r2SCAN predicts that orthorhombic GaAl2NP2 (No. 44) (pressurized to 4.5 GPa) has a longest distance from Al to its first shell of neighbours of 1.867 Å and a change in volume of -3.706 %. PBEsol predicts that hexagonal RbScO2 (No. 194) (+1% [1-100] uniaxial strain) has a lowest optical phonon at the zone centre (negative if imaginary) of 69.68 cm⁻¹, a mean electronic relative permittivity of 4.123 and a long-wavelength refractive index (mean over directions) of 2.031. r2SCAN predicts that rhombohedral Ra2AsI (No. 166) (-2% [11-20] uniaxial strain) has a volume of 45.8 Å³/atom. r²SCAN+D4 predicts that orthorhombic BaCdO2 (No. 62) (keeping the SrCdO2 lattice) (remark: without LO-TO splitting) has a highest zone-center phonon frequency of 560 cm-1. HSE06 gives tetragonal Zn2SnS4 (No. 82) a calculated band gap of 2.63 eV. PBEsol gives rhombohedral B12SiC (No. 160) (remark: doubtful: the cell and its end members may not have kept one structure) an energy of mixing from B6C and B6Si in the R-3m structure of -19.24 meV/atom. MS-B86bl gives Hf2Ta3Pt (R-3m) a volume of 18.8 Å³/atom. HSE06 predicts that MgNbIrZn (F-43m) has a calculated band gap of 0.41 eV. MACE-MPA-0 (machine-learned potential) gives trigonal Li3Lu2ScSe6 (No. 162) a volume of 22.0 Å³/atom. TM predicts that Ruddlesden-Popper Ba2SnO4 (+1.6% (001) biaxial strain, out-of-plane dimension fixed) has an energy relative to the unstrained cell of 5.712 meV/atom and a mean in-plane stress, positive in tension of 3.694 GPa. HSE06 gives CsCl-type LaZn a volume of 27.1 Å³/atom. Measurements on it find a volume of 26.37 Å³/atom (diffraction). LDA gives hexagonal Mo4ZnGeC2 (No. 187) a formation energy of -0.13 eV/atom. optB86b-vdW gives monoclinic ZrPtS3Se (No. 8) (remark: doubtful: the gap is so narrow that the bands may be inverted) a mean electron effective mass of 0.48 m_e. AM05+SOC predicts that L12 CrNi3 (-1% [001] uniaxial strain) has a net magnetic moment of 0.54 μB/atom. HSE06+D3(BJ) predicts that triclinic Ge2AsPSe2 (No. 2) has an energy of mixing from GeAsSe and GePSe in the C2/m structure of 4.433 meV/atom. MS0 gives As4Se5 (P21/m) (remark: doubtful: it includes the strain energy of another functional's geometry) a formation energy of -0.08 eV/atom. HISS gives tetragonal CuAg2In (No. 139) (remark: without LO-TO splitting) a highest zone-center phonon frequency of 162 cm-1. r²SCAN50 gives Al2AsPSe6Te2 (P1) a calculated smallest direct gap of 3.421 eV. r2SCAN gives stannite Cu2CdGeTe4 (+1.6% [001] uniaxial strain) an energy relative to the unstrained cell of 0.874 meV/atom and a uniaxial stress, positive in tension of 0.621 GPa. r²SCAN+rVV10 gives orthorhombic Ta2WMoN4 (No. 25) a density of states within about 0.2 eV of the Fermi level of 0.384 states/eV per atom. HISS+SOC predicts that tetragonal CaLaS2F (No. 129) has a volume of 22.8 Å³/atom. PBEsol predicts that Mg3Te2S (Cc) (at 0.5 GPa) (remark: without LO-TO splitting) has a highest zone-center phonon frequency of 325 cm-1. SCAN gives tetragonal NiZnAl (No. 131) (keeping the NiZnGa lattice) a net magnetic moment of 0.00 μB/atom. PBEsol predicts that 2H-ScCuO2 has a lowest optical phonon at the zone centre (negative if imaginary) of 52.09 cm⁻¹, a mean electronic relative permittivity of 6.048, a long-wavelength refractive index (mean over directions) of 2.459 and a birefringence (extraordinary less ordinary index) of -0.163. DD-r²SCANH predicts that orthorhombic SrHfO3 (No. 63) has a calculated smallest direct gap of 5.940 eV. Experiment gives SrHfO3 (Pnma) a band gap of 6.1 eV (film, spectroscopic ellipsometry). r2SCAN predicts that Ga2AlNP2 (I-4m2) (-3% uniaxial strain along [001]) (remark: without LO-TO splitting) has a highest zone-center phonon frequency of 522 cm-1. PBEsol predicts that tetragonal BaLaCoO4 (No. 107) has a bulk modulus of 119 GPa. PBEsol gives rhombohedral Hf2NbC2 (No. 166) a volume of 13.9 Å³/atom. PET-MAD-S 1.6 (machine-learned potential) gives rhombohedral Cd2Mg3S2Te3 (No. 160) a lowest optical phonon at the zone centre (negative if imaginary) of 24.51 cm⁻¹. PBEsol gives Li4CuNBr2 (Immm) (remark: doubtful) a mean electron effective mass of 0.39 m_e. PBEsol gives orthorhombic CoNi7 (No. 65) (remark: doubtful: it relaxed to a cell whose proportions differ from the given one's by over 8%) a formation energy of 0.00 eV/atom. PBEsol gives orthorhombic HfTi2N2 (No. 71) a density of states within about 0.2 eV of the Fermi level of 0.385 states/eV per atom, a shear modulus (Hill average) of 141.8 GPa, a Young's modulus (Hill average) of 348.4 GPa, a Poisson's ratio (Hill average) of 0.229, a longitudinal speed of sound in a polycrystal of 6.964 km/s and a transverse speed of sound in a polycrystal of 4.131 km/s.